First-principles data

Crystal  Symmetry  Method  Remark  Result  experiment
Sc₄Zn₃Ga  No. 166  DFT-r2SCAN  metallic, and in good metals electrons carry most of the heat  electronic contribution to the thermal conductivity at 300 K (Wiedemann–Franz law) 28 W/mK; bulk/shear modulus ratio 1.62; vl 5.52 km s⁻¹; S-wave velocity VS 3.21 km s⁻¹; vm 3.56 km s⁻¹; ΘD 401 K; minimum phonon thermal conductivity 0.95 W/mK  -
TiReSi  P-62m  DFT-r2SCAN  metallic, and in good metals electrons carry most of the heat  electronic contribution to the thermal conductivity at 300 K (Wiedemann–Franz law) 13 W/mK; bulk/shear modulus ratio 1.66; vl 6.49 km s⁻¹; S-wave velocity VS 3.75 km s⁻¹; vm 4.16 km s⁻¹; ΘD 511 K; minimum phonon thermal conductivity 1.3 W/mK  -
Sc₂MgRh₄Ga  No. 123  DFT-r2SCAN  metallic, and in good metals electrons carry most of the heat  electronic contribution to the thermal conductivity at 300 K (Wiedemann–Franz law) 93 W/mK; bulk/shear modulus ratio 2.12; vl 5.63 km s⁻¹; S-wave velocity VS 3.03 km s⁻¹; vm 3.38 km s⁻¹; ΘD 407 K; minimum phonon thermal conductivity 1.1 W/mK  -
Y2MgAg3  P-3m1  DFT-r2SCAN  metallic, and in good metals electrons carry most of the heat  electronic contribution to the thermal conductivity at 300 K (Wiedemann–Franz law) 13 W/mK; bulk/shear modulus ratio 3.30; vl 3.86 km s⁻¹; S-wave velocity VS 1.80 km s⁻¹; vm 2.02 km s⁻¹; ΘD 215 K; minimum phonon thermal conductivity 0.53 W/mK  -
SrAu₄Cd₂  No. 139  DFT-r2SCAN  metallic, and in good metals electrons carry most of the heat  electronic contribution to the thermal conductivity at 300 K (Wiedemann–Franz law) 53 W/mK; bulk/shear modulus ratio 3.59; vl 3.11 km s⁻¹; S-wave velocity VS 1.40 km s⁻¹; vm 1.58 km s⁻¹; ΘD 170 K; minimum phonon thermal conductivity 0.43 W/mK  -
cobalt monophosphide (CoP)  No. 62  DFT-r2SCAN  metallic, and in good metals electrons carry most of the heat  electronic contribution to the thermal conductivity at 300 K (Wiedemann–Franz law) 24 W/mK; bulk/shear modulus ratio 1.69; vl 7.35 km s⁻¹; S-wave velocity VS 4.23 km s⁻¹; vm 4.70 km s⁻¹; ΘD 623 K; minimum phonon thermal conductivity 1.7 W/mK  -
IrB₃  No. 187  DFT-r2SCAN  metallic, and in good metals electrons carry most of the heat  electronic contribution to the thermal conductivity at 300 K (Wiedemann–Franz law) 44 W/mK; bulk/shear modulus ratio 2.28; vl 6.62 km s⁻¹; S-wave velocity VS 3.48 km s⁻¹; vm 3.89 km s⁻¹; ΘD 568 K; minimum phonon thermal conductivity 1.8 W/mK  -
SrMgIn₃  No. 119  DFT-r2SCAN  metallic, and in good metals electrons carry most of the heat  electronic contribution to the thermal conductivity at 300 K (Wiedemann–Franz law) 39 W/mK; bulk/shear modulus ratio 1.51; vl 3.83 km s⁻¹; S-wave velocity VS 2.27 km s⁻¹; vm 2.51 km s⁻¹; ΘD 247 K; minimum phonon thermal conductivity 0.51 W/mK  -
ScRh₂Cu  No. 123  DFT-r2SCAN  metallic, and in good metals electrons carry most of the heat  electronic contribution to the thermal conductivity at 300 K (Wiedemann–Franz law) 28 W/mK; bulk/shear modulus ratio 2.72; vl 5.36 km s⁻¹; S-wave velocity VS 2.66 km s⁻¹; vm 2.99 km s⁻¹; ΘD 366 K; minimum phonon thermal conductivity 1.0 W/mK  -
FeNiPt₄  No. 65  DFT-r2SCAN  metallic, and in good metals electrons carry most of the heat  κe at 300 K (Wiedemann–Franz, PBEsol) 160 W/mK; bulk/shear modulus ratio 2.50; vl 4.60 km s⁻¹; S-wave velocity VS 2.35 km s⁻¹; vm 2.63 km s⁻¹; ΘD 324 K; minimum phonon thermal conductivity 0.89 W/mK  -
ZrTaV₂Ge₂  No. 99  DFT-r2SCAN  metallic, and in good metals electrons carry most of the heat  electronic contribution to the thermal conductivity at 300 K (Wiedemann–Franz law) 27 W/mK; bulk/shear modulus ratio 2.35; vl 5.35 km s⁻¹; S-wave velocity VS 2.79 km s⁻¹; vm 3.12 km s⁻¹; ΘD 369 K; minimum phonon thermal conductivity 0.96 W/mK  -
Sr₂AgGa  No. 38  DFT-r2SCAN  metallic, and in good metals electrons carry most of the heat  electronic contribution to the thermal conductivity at 300 K (Wiedemann–Franz law) 17 W/mK; bulk/shear modulus ratio 2.54; vl 3.14 km s⁻¹; S-wave velocity VS 1.60 km s⁻¹; vm 1.79 km s⁻¹; ΘD 169 K; minimum phonon thermal conductivity 0.35 W/mK  -
Zr₂Pd₃Ag  No. 99  DFT-r2SCAN  metallic, and in good metals electrons carry most of the heat  electronic contribution to the thermal conductivity at 300 K (Wiedemann–Franz law) 78 W/mK; bulk/shear modulus ratio 2.65; vl 4.88 km s⁻¹; S-wave velocity VS 2.45 km s⁻¹; vm 2.75 km s⁻¹; ΘD 314 K; minimum phonon thermal conductivity 0.81 W/mK  -
hexagonal titanium diboride  -  DFT-r2SCAN  metallic, and in good metals electrons carry most of the heat  electronic contribution to the thermal conductivity at 300 K (Wiedemann–Franz law) 110 W/mK; bulk/shear modulus ratio 0.98; vl 11.7 km s⁻¹; S-wave velocity VS 7.68 km s⁻¹; vm 8.41 km s⁻¹; ΘD 1226 K; minimum phonon thermal conductivity 3.6 W/mK  longitudinal speed of sound 11285 m/s (ceramic), transverse speed of sound 7300 m/s (ceramic, about 1% porous, ultrasonic), Debye temperature 1024 K
Cu₆AgIn  No. 187  DFT-r2SCAN  metallic, and in good metals electrons carry most of the heat  electronic contribution to the thermal conductivity at 300 K (Wiedemann–Franz law) 170 W/mK; bulk/shear modulus ratio 3.58; vl 4.41 km s⁻¹; S-wave velocity VS 1.99 km s⁻¹; vm 2.24 km s⁻¹; ΘD 281 K; minimum phonon thermal conductivity 0.83 W/mK  -
cubic Laves phase NbCr₂  -  DFT-r2SCAN  metallic, and in good metals electrons carry most of the heat  electronic contribution to the thermal conductivity at 300 K (Wiedemann–Franz law) 13 W/mK; bulk/shear modulus ratio 3.83; vl 6.44 km s⁻¹; S-wave velocity VS 2.83 km s⁻¹; vm 3.20 km s⁻¹; ΘD 397 K; minimum phonon thermal conductivity 1.2 W/mK  mean speed of sound 3.695 km/s (from measured elastic moduli), Debye temperature 454 K
PtCuAuZn  No. 47  DFT-r2SCAN  metallic, and in good metals electrons carry most of the heat  electronic contribution to the thermal conductivity at 300 K (Wiedemann–Franz law) 140 W/mK; bulk/shear modulus ratio 2.78; vl 4.19 km s⁻¹; S-wave velocity VS 2.07 km s⁻¹; vm 2.32 km s⁻¹; ΘD 284 K; minimum phonon thermal conductivity 0.79 W/mK  -
Zr₄AuSnC₂  No. 187  DFT-r2SCAN  metallic, and in good metals electrons carry most of the heat  electronic contribution to the thermal conductivity at 300 K (Wiedemann–Franz law) 13 W/mK; bulk/shear modulus ratio 2.46; vl 5.19 km s⁻¹; S-wave velocity VS 2.66 km s⁻¹; vm 2.98 km s⁻¹; ΘD 342 K; minimum phonon thermal conductivity 0.87 W/mK  -
hexagonal Mg₂Ni  No. 180  DFT-r2SCAN  metallic, and in good metals electrons carry most of the heat  electronic contribution to the thermal conductivity at 300 K (Wiedemann–Franz law) 38 W/mK; bulk/shear modulus ratio 2.25; vl 5.63 km s⁻¹; S-wave velocity VS 2.97 km s⁻¹; vm 3.32 km s⁻¹; ΘD 387 K; minimum phonon thermal conductivity 0.98 W/mK  Debye temperature 420 K (Ni-site Debye temperature only, from gamma-ray scattering, nuclear resonant photon scattering)
BaPd₂As₂  No. 123  DFT-r2SCAN  metallic, and in good metals electrons carry most of the heat  electronic contribution to the thermal conductivity at 300 K (Wiedemann–Franz law) 27 W/mK; bulk/shear modulus ratio 2.15; vl 3.70 km s⁻¹; S-wave velocity VS 1.98 km s⁻¹; vm 2.21 km s⁻¹; ΘD 234 K; minimum phonon thermal conductivity 0.54 W/mK  Debye temperature 248 K (CeMg2Si2-type, primitive tetragonal, single crystal, calorimetric, low-temperature heat capacity)
Y₃InN₂  No. 194  DFT-r2SCAN  metallic, and in good metals electrons carry most of the heat  κe at 300 K (Wiedemann–Franz, PBEsol) 27 W/mK; bulk/shear modulus ratio 1.53; vl 5.79 km s⁻¹; S-wave velocity VS 3.42 km s⁻¹; vm 3.79 km s⁻¹; ΘD 424 K; minimum phonon thermal conductivity 0.99 W/mK  -
SrRu₂P₂  No. 139  DFT-r2SCAN  metallic, and in good metals electrons carry most of the heat  electronic contribution to the thermal conductivity at 300 K (Wiedemann–Franz law) 32 W/mK; bulk/shear modulus ratio 1.80; vl 5.15 km s⁻¹; S-wave velocity VS 2.91 km s⁻¹; vm 3.23 km s⁻¹; ΘD 364 K; minimum phonon thermal conductivity 0.87 W/mK  -
YCu4Al  Cmmm  DFT-r2SCAN  metallic, and in good metals electrons carry most of the heat  electronic contribution to the thermal conductivity at 300 K (Wiedemann–Franz law) 69 W/mK; bulk/shear modulus ratio 2.13; vl 5.31 km s⁻¹; S-wave velocity VS 2.85 km s⁻¹; vm 3.19 km s⁻¹; ΘD 384 K; minimum phonon thermal conductivity 1.0 W/mK  -
BaPtGaSn2  I4mm  DFT-r2SCAN  metallic, and in good metals electrons carry most of the heat  electronic contribution to the thermal conductivity at 300 K (Wiedemann–Franz law) 28 W/mK; bulk/shear modulus ratio 1.95; vl 3.68 km s⁻¹; S-wave velocity VS 2.03 km s⁻¹; vm 2.26 km s⁻¹; ΘD 230 K; minimum phonon thermal conductivity 0.50 W/mK  -